Calculated properties

When a (1 1 0)-oriented surface of HfTaC2 [P4/mmm, #123] (4.5 Å film) is calculated with DFT (PBE), the density of states within about 0.2 eV of the Fermi level is 0.287 states/eV per atom.
We ran DFT-LDA on YTaCl8 [P2] (remark: doubtful) and found that its hole mass (harmonic mean over directions) is 2.353 m_e.
When CoNiIn2 [P4/mmm, #123] is calculated with DFT (PBEsol), the net moment is 0.2 μB per atom.
We ran DFT-LDA on layered Li2MnO3 and found that its largest spin moment on one atom is 2.574 μB. In the lab, Li2MnO3 (C2/m) shows an ordered moment of 2.296 μB (single crystal, for Mn, 10 K, single-crystal neutron diffraction).
We ran DFT (PBEsol) on ScNbO4 [I4_1/a, #88] and found that its hole mass (harmonic mean over directions) is 1.711 m_e.
When a neutral S-site vacancy (V_{S}) (site 4 of 4) in MoSSe [P3m1, #156] (36-atom cell, from the pure elements) is calculated with DFT-LDA (remark: doubtful: it includes the strain energy of another functional's geometry), the defect formation energy is 3.6 eV.
When a neutral vanadium-on-Sb antisite in V6AlSb [Pm-3, #200] (32-atom cell) is calculated with vdW-DF, the density of states within about 0.4 eV of the Fermi level is 1.273 states/eV per atom.
We ran DFT (PBE) on a (11-20)-oriented surface of HgSnNP [P3m1, #156] (3.9 Å film) and found that its surface energy is 0.3 J/m².
When LaYO2I2 [Imma] is calculated with PBE+D3(BJ), the mean electronic relative permittivity is 4.963 and the long-wavelength refractive index (mean over directions) is 2.228.
When AuAlC2N4 [C2/m, #12] is calculated with DFT (PBE), the shortest distance between two atoms is 1.185 Å.
We ran r2SCAN meta-GGA on a (11-20)-oriented surface of niccolite (NiAs) (5.4 Å film) and found that its density of states within about 0.4 eV of the Fermi level is 0.584 states/eV per atom.
When LaSc3Ge4Si4 [C222, #21] is calculated with DFT (PBE), the volume is 20 Å³ per atom.
When neutral O at an interstitial site (O_{i}) in fcc Cu (27-atom cell, from the pure elements) is calculated with DFT (PBE) (remark: doubtful), the defect formation energy is 0.3 eV.
We ran DFT-LDA on a neutral Si-site vacancy (V_{Si}) in ordered Ge0.75Si0.25 [R-3m, #166] (72-atom cell, Si-rich) (remark: doubtful: it includes the strain energy of another functional's geometry) and found that its defect formation energy is 2.6 eV.
We ran HSE06@PBE on the (11-20) surface of GaAlN2 [P3m1] (7.9 Å film) and found that its electron affinity is 3.1 eV.
When Ti2N2O [Cc, #9] is calculated with MACE-MPA-0 (machine-learned potential) (remark: without LO-TO splitting), the top optical phonon is 743 cm⁻¹.